First-principles data

Compound & Space group & Case & Theory & Remark & Result & experiment \\
\hline
C14H10N4O4 & P-1 & at 2 GPa & r2SCAN+D3(BJ)-ATM & - & cell volume per atom 9 Å³/atom & C14H10N4O4 (P-1) at ambient pressure: volume 10.53 Å³/atom (298 K, diffraction) \\
Ag1 Cd1 In1 Mg1 S4 & Cm, #8 & - & MS0 & - & median optical transition energy 6.211 eV & - \\
Ag1 Ir1 S2 & P$\bar{3}$m1, #164 & - & MACE-MPA-0+D3(BJ) (machine-learned potential) & - & lowest zone-centre optic mode frequency (negative when imaginary) 19.70 cm-1 & - \\
Fe1 La2 Ni1 Si4 & Amm2, #38 & - & N12 & - & average DOS within approximately ±0.2 eV of the Fermi level 0.578 states/eV per atom; near-E$_F$ spin polarization 17.52 %; maximum local spin moment 0.651 Bohr magnetons & - \\
Fe1 Mg1 Sc2 & P4/mmm, #123 & - & MACE-MPA-0 (machine-learned potential) & - & Voigt–Reuss–Hill shear modulus 35.60 GPa; E$_{VRH}$ 89.96 GPa; stiffness matrix element C11 141.5 GPa; stiffness matrix element C12 26.06 GPa; stiffness matrix element C13 48.35 GPa; stiffness matrix element C33 67.11 GPa & - \\
AgIn4AlSe8 & P-42m & - & MS2 & - & cell volume per atom 28 Å³/atom & - \\
Al4 Rh1 Sc1 Sn1 & P4/mmm, #123 & under biaxial strain of +1% in the (100) plane & SevenNet-l3i5 (machine-learned potential) & - & E(ε) − E(0) 1.878 meV atom⁻¹; average in-plane normal stress (+ tensile, − compressive) 1.607 GPa & - \\
Nb1 S1 Se1 & Pm, #6 & - & rev-vdW-DF2 & - & cell volume per atom 20 Å³/atom & - \\
PtGa & Pm-3m & - & vdW-DF2 & - & average DOS within approximately ±0.2 eV of the Fermi level 0.529 states/eV per atom; Fermi-surface average of v$_F$ 6.964 10⁵ m/s & - \\
Co5 Cu3 Ru1 & I$\bar{4}$m2, #119 & - & DFT-r2SCAN & - & magnetization M 1.2 μ_B/atom & - \\
C1 Ta1 & P6$_3$/mmc, #194 & NiAs-type starting geometry & DFT (LDA) & - & cell volume per atom 11 Å³/atom & C1 Ta1 (Fm-3m): volume 11.04 Å³/atom (diffraction) \\
Ge2 Np1 Rh2 & I4/mmm, #139 & - & DFT (LDA) & - & cell volume per atom 17 Å³/atom & - \\
L12 AlCo$_3$ & - & 120° spin structure & DFT-PBEsol & - & average DOS within approximately ±0.2 eV of the Fermi level 1.775 states/eV per atom; Fermi-surface average of v$_F$ 1.753 10⁵ m/s; maximum local spin moment 0.037 Bohr magnetons & - \\
ordered CsBa$_{0.5}$Sr$_{0.5}$TeF & P4mm, #99 & under 4.5 GPa pressure & DFT-HSE06 & - & calculated bandgap energy 1.8 eV & - \\
RbNaZnO2 & C2/c & - & mBJ & - & calculated minimum direct band gap 3.866 eV & - \\
Ba1 In2 O4 & R$\bar{3}$m, #166 & in the unit cell of BaBi$_2$O$_4$ & r2SCAN+D3(BJ) & doubtful & reciprocal of the direction-averaged inverse hole effective mass 2.983 m0 & - \\
Bi1 Co1 Rh2 & I4/mmm, #139 & - & DFT-PBEsol & - & calculated density 13.06 g/cm^3; mean distance to the closest neighbouring atom 2.741 Å; a-axis length 4.021 Å; c 7.454 Å; mean distance d$_{avg}$ of the 12 nearest atoms from the Bi site 2.775 Å & - \\
Pt8 Zr1 & I4/mmm, #139 & - & r2SCAN-L & - & average DOS within approximately ±0.2 eV of the Fermi level 0.961 states/eV per atom & - \\
Co2 O3 Tl1 & P$\bar{1}$, #2 & - & PBE+U & - & cell volume per atom 21 Å³/atom & - \\
ordered Mg$_{0.5}$Zn$_{0.5}$Se & P$\bar{6}$m2, #187 & uniaxial strain ∥ [0001]: +3% & PBEsol+D3(BJ) & - & E(ε) − E(0) 4.319 meV atom⁻¹; uniaxial stress (+ tensile, − compressive) 1.976 GPa & - \\
C4 Mo2 Si1 Zr1 & P3m1, #156 & - & PET-OMAD-S (machine-learned potential) & - & stiffness matrix element C44 72.96 GPa; isotropic Poisson ratio (VRH) 0.323; polycrystalline longitudinal sound velocity 7.138 km/s; aggregate shear-wave velocity V$_S$ 3.648 km/s; θ$_D$ from the mean sound velocity 521.1 K & - \\
Cs4 Cu1 O2 Rb1 Se1 & P4/mmm, #123 & - & SevenNet-l3i5 (machine-learned potential) & without LO-TO splitting & highest phonon wavenumber at q = 0 (without LO–TO splitting) 620 cm-1 & - \\
Ba1 Cs1 I3 & Cmcm, #63 & - & DFT-HSE06 & - & calculated bandgap energy 4.8 eV & - \\
Fe3 Ga1 Mg2 & R$\bar{3}$m, #166 & - & DFT-HSE06 & - & average DOS within approximately ±0.2 eV of the Fermi level 0.401 states/eV per atom; near-E$_F$ spin polarization -27.78 %; maximum local spin moment 3.190 Bohr magnetons & - \\
ordered Mg$_{0.4}$Cd$_{0.6}$S$_{0.6}$Se$_{0.4}$ & Imm2, #44 & uniaxial strain ∥ [001]: +1% & MACE-MPA-0 (machine-learned potential) & - & E(ε) − E(0) 0.195 meV atom⁻¹; uniaxial stress (+ tensile, − compressive) 0.237 GPa & - \\
Al1 Fe1 Ge1 & I4mm, #107 & - & SevenNet-0 (machine-learned potential) & - & stiffness matrix element C44 65.84 GPa; isotropic Poisson ratio (VRH) 0.364; polycrystalline longitudinal sound velocity 5.735 km/s; aggregate shear-wave velocity V$_S$ 2.648 km/s; θ$_D$ from the mean sound velocity 377.5 K & - \\
Li3Hg2In3Se8 & P-4 & - & DFT-PBEsol & - & lowest zone-centre optic mode frequency (negative when imaginary) 21.11 cm-1 & - \\
PtAuIn3 & P2/m & - & PET-OMat-S (machine-learned potential) & - & cell volume per atom 22 Å³/atom & - \\
ordered ZrSnS$_{3.5}$Se$_{0.5}$ & Cm, #8 & - & DFT-r2SCAN & - & reciprocal of the direction-averaged inverse hole effective mass 0.726 m0 & - \\
O9 Sr3 Ti2 Zr1 & P$\bar{3}$m1, #164 & in the unit cell of Ba$_3$ZrTi$_2$O$_9$ & DFT-PBEsol & doubtful & reciprocal of the direction-averaged inverse hole effective mass 1.294 m0 & - \\
FeSi & Pm-3m & -0.5% uniaxial strain along [001] & N12 & doubtful & Fermi-surface average of v$_F$ 1.816 10⁵ m/s & - \\
MgZnO2 & Cm & - & PBEsol+D3 & - & formation energy -2.2 eV per atom & - \\